Calculated properties

crystal; symmetry; experiment; method; remark; calculated band gap Eg [eV]
Sr₂BeN₂; #12; -; HSE06 hybrid DFT; -; 1.7
YScSi₂O₇; #13; -; r2SCAN meta-GGA; -; 5.2
SmCr4Al8; I4/mmm; -; r2SCAN meta-GGA; 4f levels left out; 0.0
BeSnP2; I-42d; -; HSE06 hybrid DFT; -; 1.6
Ba₃Sr₄O₇; #12; -; HSE06 hybrid DFT; -; 4.1
Cu2ZnSnTe2Se2; C2; -; HSEsol; -; 0.7
Ba(H₂Se)(SeH)₂; #26; -; HSE06 hybrid DFT; -; 4.0
ordered Mg₀.₅Zn₀.₅Te; #115; -; HSE06 hybrid DFT; -; 2.5
V₅Cr₄Ru; #166; -; r2SCAN meta-GGA; -; 0.0
KSc₂F₇; #65; -; HSE06 hybrid DFT; -; 8.3
CsLiZnTe₂; #119; -; HSE06 hybrid DFT; -; 2.5
cubic BaZrO3; Pm-3m; band gap = 4.93 eV (powder, diffuse reflectance); G0W0 with spin-orbit coupling; -; 5.2